K2TeI6 (P21/c): theory against experiment

Band gap
- experiment: 1.38 eV (optical gap, optical)
- calculated, HSE06: 2.17 eV
- calculated, r2SCAN+rVV10: 1.81 eV